DFT results

We ran r2SCAN's bands fitted to HSE06's (with spin-orbit coupling) on tetragonal MgHg2CdS4 in I-42m and found that its Eg used (HSE06+SOC) is 1.74 eV. When monoclinic Cu2Al2SeS3 in C2 is calculated with Boltzmann equation in the hybrid HSE06, the proportion of lattice thermal conductivity due to interband phonon tunnelling at room temperature (Boltzmann transport, HSE06) is 2.10 %, the ratio of maximum to minimum directional lattice thermal conductivity at room temperature from the Boltzmann transport equation with HSE06 is 1.11, the min. principal κL (300 K, BTE, HSE06) is 5.24 W/m·K, the mean fractional phonon linewidth ⟨Γ/ω⟩ at room temperature from HSE06 is 2.6 % and the Tr(κph)/3 at room temperature at the HSE06 level is 5.55 W/m·K. We ran r2SCAN+rVV10 on orthorhombic bismuth metasilicate in Cmc2_1 and found that its volume is 13.7 Å³ per atom. When Y2O2Se in P-3m1 is calculated with r2SCAN with independent particles and HSE06's gap, at long wavelengths, the zero-frequency birefringence at the independent-particle level is 0.037 and the index of refraction n(λ → ∞) at the independent-particle level is 2.24. When tetragonal Mg4FeRh5 in P4/mmm is calculated with r2SCAN, for the best-conducting or the mean polarisation (remark: above a zero of ε1 at 7.50 eV that is too damped to count), the energy of the lowest-lying plasmon mode for the most conducting or the mean polarization is 15.36 eV. When a (20-1) slab of monoclinic Sc6CN2 in C2/m is calculated with DFT (r2SCAN), the specific surface energy is 1.42 J m-2. We ran DFT (r2SCAN) on a (213) slab of tetragonal Ba2LaAgF8 in I4/mmm and found that its specific surface energy is 0.45 J m-2. We ran DD-r2SCANH with spin-orbit coupling on orthorhombic Ba5In4Te4S7 in Imm2 and found that its calculated band gap is 2.46 eV. Measurements on Ba5In4Te4S7 (Imm2) find a band gap of 2.13 eV (optical absorption edge). We ran DFT (r2SCAN) on monoclinic Y2Zr2N3 in C2/m and found that its magnetic moment per atom is 0.00 μ_B/atom. When NiNbO3 in P-1 is calculated with r2SCAN+U, the largest site-resolved magnetic moment is 1.67 μB, the spontaneous magnetization is 0.00 T and the energy of the lowest non-ferromagnetic order relative to the ferromagnetic state is -9 meV per magnetic atom. When monoclinic Na2ZnGeO4 in Pc (temperature: 300, mass of: Na, mass: 6.9) is calculated with Boltzmann equation in r2SCAN, with Na's mass set to 6.9, the off-diagonal share of the phonon thermal conductivity at room temperature from r2SCAN Boltzmann transport with one atomic species assigned a different mass is 4.00 %, the r2SCAN BTE 4ph share of heat-carrying phonon scattering at room temperature with mass substitution on one element is 9.0 %, the mean free path Λ50 at which the normalized cumulative κ_lat reaches 0.5 (r²SCAN BTE, one element's mass modified, T = 300 K) is 66.7 nm, the κph,a (300 K, r2SCAN BTE, modified mass for one atomic species) is 8.52 W/m·K, the b-direction κph at room temperature from the Peierls–Boltzmann equation at the r²SCAN level, with one element assigned a different atomic mass is 6.30 W/m·K and the phonon thermal conductivity in the c direction at room temperature from the BTE with r2SCAN force constants and one element assigned a different mass is 8.92 W/m·K. We ran DFT (r2SCAN) on monoclinic YS2 (yttrium disulfide) in C2/m and found that its incompressibility is 76 GPa.